Calculated properties

Experiment gives PbBaF6 (R-3m) a volume of 15.08 Å³/atom (diffraction). Within r2SCAN+rVV10, PbBaF$_6$ [R-3] is found to have a volume of 15 A^3/atom. Within r²SCAN, MnNa$_2$O$_3$ [C2/m] is found to have a max. atomic moment of 2.54 Bohr magnetons, a μ_0M_s of 0.00 T and a lowest energy among non-FM spin configurations, referenced to FM of -25 meV per magnetic atom. NaPF6 [R-3] was studied in the Bethe-Salpeter equation (on r2SCAN's bands), where its energy of the first bright exciton relative to the lowest singlet exciton equals 878 meV, its total oscillator strength per unit volume of the lowest-energy bright exciton equals 0.19 per nm³, its oscillator strength of the first bright exciton along its strongest polarization direction equals 0.3 per nm³ and its ΔE$_{ST}$ equals 489.9 meV. FeMnY$_2$O$_6$ [P2$_1$/c] was studied in r2SCAN+U, where its formation energy from the elements equals -2.9 eV atom⁻¹. S$_4$P$_2$F$_{12}$ [C2/m] (compare: mixture) was studied in GGA-PBE, where its volume per atom (PBE) equals 19.32 A^3/atom and its formation energy (DFT-PBE) equals -1.942 eV atom⁻¹. CsHBrCl [Ima2] was studied in r2SCAN+rVV10, where its net magnetization equals 0.0 Bohr magnetons per atom. Gd$_2$ONF [P2/m] was studied in r²SCAN, where its crystal density equals 8.31 g/cm^3, its energy relative to the most stable decomposition products equals 103 meV per atom and its energy of cohesion equals 6.38 eV atom⁻¹. Re$_2$ThSi$_2$ [I4/mmm] was studied in r²SCAN, where its crystal density equals 12.31 g/cm^3, its energy relative to the most stable decomposition products equals 96 meV per atom and its DOS at E$_F$ equals 0.89 per eV per atom. Within r2SCANh, Li2CaBeN2 [P21/c] is found to have a volume of 12 A^3/atom. Within HSE, TiCs$_2$SiS$_6$ [P-1] is found to have a calculated direct gap E$_g$^dir of 1.36 eV. Within r2SCAN+rVV10, MAX-phase AlCr$_2$C is found to have a formation energy from the elements of -0.1 eV atom⁻¹. AlZn$_2$CuSe$_4$ [I-42m] was studied in HSE, where its volume equals 23 A^3/atom. Within r2SCAN+U+rVV10, VO [Cmcm] is found to have a calculated direct gap E$_g$^dir of 2.56 eV. Ga$_9$Ru$_3$Fe$_2$Gd$_2$ [I4/mmm] was studied in r²SCAN, where its max. atomic moment equals 7.07 Bohr magnetons, its μ_0M_s equals 0.00 T, its modulus of the electron spin polarization P(E$_F$) equals 0.0 % and its lowest energy among non-FM spin configurations, referenced to FM equals -39 meV per magnetic atom. C$_2$H$_2$Cl$_2$ [P2$_1$/c] was studied in rev-vdW-DF2, where its volume equals 16 A^3/atom. ZnAuZrHf [P4/nmm] was studied in r²SCAN, where its calculated VBM–CBM gap equals 0.0 eV. Within r2SCAN+rVV10, FeCuSiO$_4$ [I-4] is found to have a net magnetization of 0.7 Bohr magnetons per atom. Within r²SCAN, Fe$_2$CoSiN$_4$ [I-42m] is found to have a calculated direct gap E$_g$^dir of 0.92 eV. Within r²SCAN, CoBa$_2$F$_6$ [I4/mmm] is found to have a max. atomic moment of 2.53 Bohr magnetons, a μ_0M_s of 0.00 T and a lowest energy among non-FM spin configurations, referenced to FM of -58 meV per magnetic atom. Mg5(BO3)2I4 [P2] was studied in GGA-PBE, where its crystal density equals 2.82 g/cm^3, its energy relative to the most stable decomposition products equals 26 meV per atom and its energy of cohesion equals 4.65 eV atom⁻¹. CeTcFeB6 [Imm2] was studied in PET-OMat, quasi-harmonic to first order, on a structure that the potential relaxed and DFT didn't, where its thermal expansion coefficient along the c axis at room temperature from a machine-learned potential equals 5.3 ppm/K. Within r2SCAN+rVV10, SrAlSiH [P3m1] is found to have a volume of 19 A^3/atom. Within GGA-PBE, In$_2$La$_2$I [P6$_3$/mmc] is found to have a net magnetization of 0.0 Bohr magnetons per atom. PdCoCsF$_5$ [Imma] was studied in r2SCAN+U, where its crystal density equals 4.99 g/cm^3 and its energy relative to the most stable decomposition products equals -14 meV per atom.